DFT results

Q: What does DFT (PBEsol) give for a neutral Sc vacancy defect (Vac_Sc) (13-fold site) in CSSc2 (R3m, #160) (periodic cell with 28 atoms) (remark: doubtful)?
A: The largest spin moment on one atom is 0.691 μB.

Q: What does r2SCAN meta-GGA give for Cl3NiRb (P6_3/mmc, #194) (remark: not the ground state)?
A: The largest spin moment on one atom is 1.573 μB.
In the lab, Cl3NiRb (P63/mmc) shows an ordered moment of 1.5 μB (hexagonal, for Ni, 4.2 K).

Task: estimate the DFT (PBE) result for a neutral Sc vacancy (site 4 of 4) in YSc4Al2N7 (Cm) (42-atom cell).
Answer: largest spin moment on one atom 0.179 μB

Task: estimate the r2SCAN meta-GGA result for KCrP2S7 (C2).
Answer: largest spin moment on one atom 2.720 μB

Task: estimate the HSE03 result for FeIn2S4 (I4_1/amd, #141).
Answer: largest spin moment on one atom 3.350 μB

Task: estimate the PBE+U result for Li2CrO3 (C2/c).
Answer: largest spin moment on one atom 2.067 μB

Task: estimate the DFT-LDA result for double perovskite Ba2NiO6W.
Answer: largest spin moment on one atom 1.576 μB
Experiment gives it an ordered moment of 2.3 μB (perovskite, for Ni, neutron diffraction).

Task: estimate the r2SCAN meta-GGA result for ClINiO8 (R3, #146).
Answer: largest spin moment on one atom 1.658 μB

Task: estimate the DFT (PBEsol) result for MnO6Sr2Zr (P4/mmm, #123) (remark: not the ground state).
Answer: largest spin moment on one atom 2.694 μB

Q: What does DFT (PBE) give for the neutral H interstitial (H_i) in ordered Al0.5Ga0.5N (P3m1, #156) (periodic cell with 36 atoms)?
A: The largest spin moment on one atom is 0.190 μB.

Q: What does DFT (PBE) give for CuMgO6Zn4 (P3m1, #156)?
A: The largest spin moment on one atom is 0.307 μB.

Task: estimate the r2SCAN meta-GGA result for MnMoO4 (P2/c, #13) (remark: not the ground state).
Answer: largest spin moment on one atom 2.451 μB

Q: What does r2SCAN+rVV10 give for a neutral P vacancy in AlPS2Se2 (P-4) (24-atom cell)?
A: The largest spin moment on one atom is 0.134 μB.

Q: What does DFT-LDA give for CrNaSe2 (R-3m, #166)?
A: The largest spin moment on one atom is 2.765 μB.
When CrNaSe2 (R-3m) is measured, the ordered moment is 2.3 μB (for Cr, neutron diffraction).

Task: estimate the DFT-LDA result for AgCrS2 (R3m, #160).
Answer: largest spin moment on one atom 2.935 μB
Measurements on it find an ordered moment of 2.66 μB (for Cr, 1.5 K, neutron powder diffraction).

Q: What does DFT-LDA give for Bi2MnTe4 (R-3m, #166)?
A: The largest spin moment on one atom is 4.581 μB.
As measured, it has an ordered moment of 4.04 μB (for Mn, 10 K, neutron powder diffraction).